Computed values

inverse spinel NiFe2O4 (Imma) | PBE+D3 (remark: D3 may have made this false; in the model cell's axes, which needn't be the real crystal's) | stiffness matrix element C11: 265 GPa | stiffness matrix element C12: 127 GPa | stiffness matrix element C13: 140 GPa | stiffness matrix element C33: 251 GPa | stiffness matrix element C44: 64.6 GPa | stiffness matrix element C66: 51.1 GPa
B4C (boron carbide) (Cm, no. 8) | optB88-vdW (remark: in the model cell's axes, which needn't be the real crystal's) | stiffness matrix element C11: 499 GPa | stiffness matrix element C12: 94.9 GPa | stiffness matrix element C13: 91.7 GPa | stiffness matrix element C33: 547 GPa | stiffness matrix element C44: 206 GPa | stiffness matrix element C66: 185 GPa
tetragonal sodium borohydride (P4_2/nmc, no. 137) | AM05 (remark: in the model cell's axes, which needn't be the real crystal's) | stiffness matrix element C11: 34.8 GPa | stiffness matrix element C12: 5.4 GPa | stiffness matrix element C13: 10.8 GPa | stiffness matrix element C33: 36.7 GPa | stiffness matrix element C44: 9.2 GPa | stiffness matrix element C66: 6.2 GPa
cesium-I | AM05 (remark: from a calculation that gave no moduli) | stiffness matrix element C11: 2.1 GPa | stiffness matrix element C12: 1.7 GPa | stiffness matrix element C13: 1.7 GPa | stiffness matrix element C33: 2.1 GPa | stiffness matrix element C44: 1.4 GPa | stiffness matrix element C66: 1.4 GPa; vs measured: C11 2.47 GPa (bcc), C12 2.1 GPa (bcc, 298 K), C44 1.48 GPa (bcc, single crystal, 78 K)
MgIn2S4 (Imma) | optB86b-vdW (remark: in the model cell's axes, which needn't be the real crystal's) | stiffness matrix element C11: 119 GPa | stiffness matrix element C12: 35.8 GPa | stiffness matrix element C13: 61.0 GPa | stiffness matrix element C33: 87.9 GPa | stiffness matrix element C44: 37.9 GPa | stiffness matrix element C66: 13.5 GPa
rocksalt chromium nitride | vdW-DF3-opt2 (remark: in the listed cell's axes, as a mean over any domains of the calculated Pmmn structure) | stiffness matrix element C11: 579 GPa | stiffness matrix element C12: 111 GPa | stiffness matrix element C13: 111 GPa | stiffness matrix element C33: 579 GPa | stiffness matrix element C44: 118 GPa | stiffness matrix element C66: 118 GPa; vs measured: CrN (Fm-3m): C11 540 GPa (film, X-ray diffraction strain analysis of a polycrystalline coating)